Computed values

r2SCAN+rVV10 predicts that a sheet of ScTeCl (-2% uniaxial strain along a shortest lattice vector) has a mean electron mass of 0.90 m_e.
DFT (PBEsol) gives rhombohedral GaInSc2Se6 [R3, No. 146] an elastic Debye temperature of 240.3 K.
MEAM (force field) gives V2Ni [Fm-3m] a shear modulus (Hill average) of 21.43 GPa, a Young's modulus (Hill average) of 61.32 GPa, an elastic constant C11 of 155.4 GPa, an elastic constant C12 of 143.7 GPa and an elastic constant C44 of 47.02 GPa.
r2SCAN meta-GGA predicts that CuPt-ordered As2GaIn [R3m, No. 160] (remark: without LO-TO splitting) has a top optical phonon of 248 cm-1.
HSE06@PBE predicts that SiO2 [Fd-3m] (+2.4% uniaxial strain along [111], other dimensions held) has a calculated smallest direct gap of 7.018 eV. Experiment gives unstrained SiO2 (P42/mnm) an optical gap of 8.75 eV (single crystal, 290 K, optical absorption threshold).
DFT (PBEsol) gives monoclinic Si4VW [C2/m, No. 12] (+2% strain applied along the [010] axis) a calculated band gap of 0.0 eV.
DFT-LDA gives monoclinic GeO7Sc2Si [Cm, No. 8] (remark: doubtful: it includes the strain energy of another functional's geometry) an energy of formation of -3.2 eV/atom.
DFT-LDA predicts that trigonal CdS2Zn [P3m1, No. 156] (ordered, space group P3m1, 50% unlike pairs) has a volume of 22 Å³/atom.
PET-OMat-S (machine-learned potential) predicts that orthorhombic Al3Ru2Ti3 [Pmm2, No. 25] has a volume of 15 Å³/atom.
DFT (PBEsol) gives orthorhombic Mg3NiO8Si2 [Pmc2_1, No. 26] a largest spin moment on one atom of 1.593 μB.
DFT-LDA gives orthorhombic Mo2N4NbTi [Pmmm, No. 47] a density of states within about 0.2 eV of the Fermi level of 0.589 states/eV per atom.
PBE+D3(BJ) predicts that 2H-Se2W [P6_3/mmc, No. 194] ((0001)-plane biaxial strain: +0.5%) (remark: without LO-TO splitting) has a top optical phonon of 304 cm-1. As measured, unstrained Se2W (P63/mmc) has a highest zone-centre phonon of 310 cm⁻¹ (resonant Raman scattering).
DFT (PBE) gives Er3Hf6Mo4Ni [P63/mmc] a volume of 21 Å³/atom.
PET-MAD-S 1.6 (machine-learned potential) gives rhombohedral Cd2Pb2Se5Sn [R3m, No. 160] a lowest optical phonon at the zone centre (negative if imaginary) of 32.77 cm⁻¹.
PET-OMat-S (machine-learned potential) gives PtAuPd2Zn4 [Pmmm] an energy of formation of -0.5 eV/atom.
SevenNet-l3i5 (machine-learned potential) gives orthorhombic Al4AsP2Sb [Pmm2, No. 25] a lowest optical phonon at the zone centre (negative if imaginary) of 73.63 cm⁻¹.
DFT (PBEsol) gives B1 SZn a volume of 16 Å³/atom. In the lab, SZn (8-layer polytype, P63mc) shows a volume of 19.71 Å³/atom (diffraction).
DFT (PBEsol) gives orthorhombic CoFe2Pt [Pmmm, No. 47] a net moment of 1.8 μB/atom.
DFT (PBEsol) gives β-Cu2HgI4 [I-42m, No. 121] ((100)-plane biaxial strain: -1.2%) a hole mass (harmonic mean over directions) of 0.363 m_e, an energy relative to the unstrained cell of 0.742 meV/atom and a mean in-plane stress, positive in tension of -0.280 GPa.
DFT (PBEsol) predicts that monoclinic Al3N8V3 [Pm, No. 6] ((100) plane strained biaxially by +1.5%, remaining dimensions unchanged) has a mean distance to the nearest neighbour of 1.810 Å, a shortest distance from V to its first shell of neighbours of 1.711 Å and a longest distance from V to its first shell of neighbours of 2.258 Å.
DFT (PBE) gives monoclinic AlGa2N4Sc [Pm, No. 6] (-1% strain applied along the [010] axis) an energy relative to the unstrained cell of 0.949 meV/atom and a uniaxial stress, positive in tension of -2.430 GPa.
PET-OMat-S (machine-learned potential) gives tetragonal BiIn [P4/nmm, No. 129] (+2.4% strain applied along the [001] axis) a lowest optical phonon at the zone centre (negative if imaginary) of 31.82 cm⁻¹.
DFT (PBE) predicts that orthorhombic Ge2NiPd [Pmn2_1, No. 31] has a density of states within about 0.2 eV of the Fermi level of 0.345 states/eV per atom.
DFT (PBE) predicts that monoclinic AuB4C4Li3 [P2/m, No. 10] has a volume of 9 Å³/atom.